| formula | space group | case | functional | volume [Å3/atom] | experiment |
|---|---|---|---|---|---|
| ZnSe | - | - | BLYP | 25.3 | volume = 22.76 Å³/atom (diffraction) |
| MoWIrPt5 | Cm | 2 + 2 superlattice | DFT-r2SCAN | 15.2 | - |
| Zn2Cd2S2SeTe | C2 | 1 + 1 superlattice | DFT-PBEsol | 24.7 | - |
| Sc4CuAuZnAl | R3m | 1 + 1 superlattice | HISS | 18.9 | - |
| Ta2MoFe | P4/mmm | - | DFT-r2SCAN | 15.6 | - |
| YScAu2Cd2 | P4/mmm | 1 + 1 superlattice | DFT-r2SCAN | 21.0 | - |
| Ti2CdAu | P21/m | 4 + 4 superlattice | MACE-MPA-0 (machine-learned potential) | 17.8 | - |
| RbCs2Cu3P2 | R-3m | - | DFT-r2SCAN | 28.3 | - |
| Zr2Cu2SnSiP2 | P-4m2 | - | DFT-r2SCAN | 16.3 | - |
| TaAu4Ag | P4/mmm | - | DFT-r2SCAN | 17.5 | - |
| SrCaAgMg | P-1 | 2 + 2 superlattice | r2SCAN+D3(BJ) | 31.9 | - |
| Ba2SbSnAs | P21/m | - | optPBE-vdW | 39.6 | - |
| Ca2Al4SnGe | Cmmm | - | DFT-PBEsol | 20.4 | - |
| AuCuAgS2 | P4/mmm | 1 + 1 superlattice | DFT-PBEsol | 18.1 | - |
| Na2SrSeS | P-3m1 | 2 + 2 superlattice | PET-OMat-S (machine-learned potential) | 26.7 | - |
| La2MgPb | Fm-3m | - | DFT-PBEsol | 30.0 | - |